Simulation summary

GGA-PBEsol predicts that mercuric sulfide (P63mc, #186) has an a-axis lattice constant of 4.162 Å, a unit cell dimension c of 33.97 Å, a D_calc of 7.583 g/cc, an avg. NN distance rNN of 2.548 Å, a shortest Hg–neighbor distance in the first coordination shell of 2.547 Å and a largest Hg–ligand distance in the first coordination shell of 2.551 Å. Experiment gives HgS (cinnabar, P3121) a density of 8 g/cm³. PW91 gives o-hafnia (Pca21, #29) a formation energy per atom of -3.64 eV/atom. Experimentally, HfO2 (phase not stated) has a formation enthalpy of -271.1 kcal/mol (298 K). MACE-MPA-0 (machine-learned potential) gives Sr2ScNbO6 (Pmm2, #25) an average volume per atom of 13.9 Å³/atom. GGA-PBE gives Ti2PtNiSi4 (Pm, #6) ((001) plane strained biaxially by -1.6%) a largest Si–ligand distance in the first coordination shell of 2.935 Å and an out-of-plane strain ε⊥ for the (001) orientation of 1.802 %. GGA-PBEsol gives YScAl2O6 (P-3m1, #164) an average volume per atom of 11.0 Å³/atom. r²SCAN gives ellisite (Tl3AsS3) (R3m, #160) (at a pressure of 2 GPa) an average volume per atom of 25.6 Å³/atom. In experiments on Tl3AsS3 (R3m) at ambient pressure, the volume is 26.41 Å³/atom (diffraction). vdW-DF predicts that wurtzite magnesia (P63mc, #186) ((11-20) plane strained biaxially by +1.5%) has a ΔE vs. the undeformed cell of 3.030 meV atom⁻¹ and an avg. in-plane stress (+ = tension) of 2.587 GPa. GGA-PBE predicts that Ba3TaTi2O9 (P4/mmm) has a magnetic moment per atom of 0.04 μB per atom. HSEsol predicts that an isolated sheet of MoSSe (remark: doubtful) has an ionisation energy of 6.51 eV. Stillinger-Weber (force field) gives silicon-XII (+1% uniaxial strain parallel to [0001]) an average volume per atom of 18.0 Å³/atom. In the lab, unstrained Si (Fd-3m) shows a volume of 20.02 Å³/atom (298 K, diffraction). MACE-MPA-0 (machine-learned potential) gives Pd3HgC (Pm-3m, #221) a lowest zone-center optical phonon frequency (negative if imaginary) of -101.0 1/cm. GGA-PBE gives ordered Cd0.5Zn0.5Te (P-4m2, #115) a mh* (harmonic average over directions) of 0.152 m0. LAK gives Hf2CSi (R-3m) (at 2 GPa) an average DOS within approximately ±0.2 eV of the Fermi level of 0.322 states/eV per atom. GGA-PBE gives 33R-silicon carbide (R3m, #160) (+1% uniaxial strain parallel to [1-100]) a ΔE vs. the undeformed cell of 1.486 meV atom⁻¹ and a σ_uniaxial (tensile > 0) of 4.520 GPa. LDA predicts that MgCd5Se5Te (Cm, #8) has a theoretical bandgap energy of 0.45 eV. SCAN predicts that ordered Sn0.5Ge0.25Si0.25S2 (Cmm2, #35) (remark: doubtful: it includes the strain energy of another functional's geometry) has a formation energy per atom of -0.22 eV/atom. PET-MAD-S 1.6 (machine-learned potential) predicts that Ba2BiNbO6 (P4/mmm, #123) (at a pressure of 1.5 GPa) has an average volume per atom of 15.5 Å³/atom. GGA-PBEsol predicts that TaPt3 (Pmmn, #59) has an average volume per atom of 15.4 Å³/atom. When it is measured, the volume is 15.39 Å³/atom (diffraction). PET-OMat-S+D3(BJ) (machine-learned potential) predicts that ordered Hf0.5Zr0.5Se2 (C2/m, #12) (+1.5% biaxial (100) strain at constant perpendicular cell length) (remark: without LO-TO splitting) has a maximum zone-center phonon frequency (no LO-TO splitting) of 235 1/cm. GGA-PBE gives W7CrN8 (P3m1, #156) an average DOS within approximately ±0.4 eV of the Fermi level of 0.416 states/eV per atom. GGA-PBEsol gives Hf2MoRu3Si3 (Amm2, #38) (remark: doubtful: the average over energy may be far from the value at the Fermi level itself, and can even change the other way) an average DOS within approximately ±0.2 eV of the Fermi level of 0.579 states/eV per atom. GGA-PBE gives VPd15Ga2Al2 (P4/mmm, #123) a maximum local spin moment of 0.000 μB. GGA-PBEsol predicts that wurtzite GaN (P63mc) has an average volume per atom of 11.4 Å³/atom. Experimentally, GaN (P63mc) has a volume of 11.52 Å³/atom (diffraction). LDA predicts that ordered Zn0.5Hg0.5Se0.25Te0.75 (Pm, #6) has an average volume per atom of 29.1 Å³/atom.